Ge2 Sc2 Te5 (P-3m1) by DFT-LDA → calculated energy band gap 0.5 eV
rock-salt LiCl (Fm-3m) by PBE0@PBE → calculated energy band gap 8.3 eV [measured: band gap = 9.4 eV]
As1 Ba1 Br1 Pb1 (Pmm2) by DFT (PBE) → lowest optical-branch frequency at the BZ center (negative for an imaginary mode) -25.12 cm^-1
Lu2GaAlS5O (Cm) by DFT (PBEsol) → effective mass of electrons 0.32 m0
ordered ZnGe0.5Si0.5N2 (P21), +2.25% shear deformation between [001] and [010] by DFT (PBEsol) → m_h* (harmonic average over directions) 0.758 m0, strain energy 1.685 meV/atom, shearing stress 2.221 GPa
ordered Hg0.5Zn0.5Se0.5Te0.5 (P3m1), (11-20) biaxial strain, ε = +3% by DFT (PBEsol) (remark: without LO-TO splitting) → highest-frequency Γ mode without LO–TO splitting 189 cm^-1
N3 Nb2 Ta1 (Cm) by PET-OMAD-S (machine-learned potential) → volume per atom 11 Å^3/atom
LiZn (R-3m), at 6 GPa by DFT (PBEsol) → electronic DOS in a window of about ±0.2 eV centered on the Fermi energy 0.310 states/eV per atom, average v_F 9.911 10⁵ m/s
Mn1 Rb1 Sb1 (P4/nmm), (001) biaxial strain, ε = +3% by DFT (PBE) → largest atomic spin magnetic moment 3.752 Bohr magnetons [measured: unstrained Mn1 Rb1 Sb1 (P4/nmm): ordered moment = 4.22 μB (for Mn, at 9.9 K, by neutron diffraction)]
ordered W0.25Mo0.75Te2 (Pmm2), uniaxially strained by -1% along [100] by rev-vdW-DF2 → maximum distance from Te to its first-shell neighbors 2.736 Å, mean transverse strain ε_trans 0.205 %
LaScO3 (P21/m), on the lattice of LaYO3 by DFT (PBEsol) (remark: without LO-TO splitting) → highest-frequency Γ mode without LO–TO splitting 571 cm^-1
Pd1 Pt1 Si1 (P-43m) by r2SCAN meta-GGA → electronic DOS in a window of about ±0.4 eV centered on the Fermi energy 0.417 states/eV per atom
Se3 W1 (P-421m) by PET-MAD-S 1.6 (machine-learned potential) → volume per atom 39 Å^3/atom
Ag3 Cd1 (P63/mmc) by revPBE+D3(BJ) → volume per atom 17 Å^3/atom
SnWS2Se2 (P-6m2) by rev-vdW-DF2 → volume per atom 22 Å^3/atom
Pt1 Ru1 (P-6m2) by PET-MAD-S 1.6 (machine-learned potential) → volume per atom 14 Å^3/atom
ordered W0.25Mo0.75N (P3m1), ordered, space group P3m1, 12% unlike pairs by DFT-LDA → ΔH_f -0.8 eV per atom
ordered In0.5Al0.5As0.5P0.5 (Pmm2) by DFT (PBEsol) → volume per atom 24 Å^3/atom
Ce1 Ti1 (R-3m) by PET-OMat-S (machine-learned potential) → ΔH_f 0.3 eV per atom
Bi1 Sb1 Se3, sheet by HSE06@PBE → calculated energy band gap 1.1 eV
Ba1 O6 Sc2 Ti1 (R32) by rigid-ion Morse (force field) → lowest optical-branch frequency at the BZ center (negative for an imaginary mode) -195.5 cm^-1
ordered TiGe0.25Si1.75 (C2), uniaxially strained by +2.4% along [001] by DFT (PBE) → maximum distance from Ge to its first-shell neighbors 2.809 Å, mean transverse strain ε_trans -0.369 %
Ge1 Si2 (P-3m1), uniaxially strained by -2.4% along [1-100] by DFT (PBE) (remark: doubtful: the gap is so narrow that the bands may be inverted) → effective mass of electrons 0.29 m0
B2 Fe1 (P6/mmm), uniaxial [0001] strain of +2.4%, laterally clamped by DFT (PBEsol) → electronic DOS in a window of about ±0.2 eV centered on the Fermi energy 0.782 states/eV per atom, average v_F 2.857 10⁵ m/s, spin polarization around the Fermi energy -55.61 %, largest atomic spin magnetic moment 0.655 Bohr magnetons, σ_uniaxial (tensile > 0) 7.739 GPa